Calculated properties

* AgLa3Sn3 (Cmcm): r2SCAN, with the LDA for the positron lifetime of delocalized positrons in the perfect lattice 209.7 ps
* FeO6SbSr2 (C2/m): HSE06 theoretical band-gap energy 3.48 eV
* Gd2Sn2O7 (Fd-3m), (111) surface: r²SCAN (remark: may be polar) surface formation energy 1.66 J/m^2
* powellite (CaMoO4): HSE06 theoretical band-gap energy 4.88 eV; vs lab value: band gap 3.87 eV (powder, optical band gap)
* Cd(C5H3O2N2)(N3) (P21/c): r²SCAN calculated density 2.35 g/cm3, decomposition energy (negative if stable) 274 meV per atom, crystal binding energy relative to isolated atoms 4.87 eV/atom
* Fe2O6W (Pbcn): r2SCAN+U+rVV10 magnetic moment per atom 0.00 μB per atom
* Fe3Mn2 (C2/c), (20-1) face: RPBE ΔE_N (RPBE) -1.10 eV
* CdSe3Zn2 (Cmc21): r2SCAN+rVV10 calculated density 5.48 g/cm3, decomposition energy (negative if stable) 5 meV per atom, crystal binding energy relative to isolated atoms 2.92 eV/atom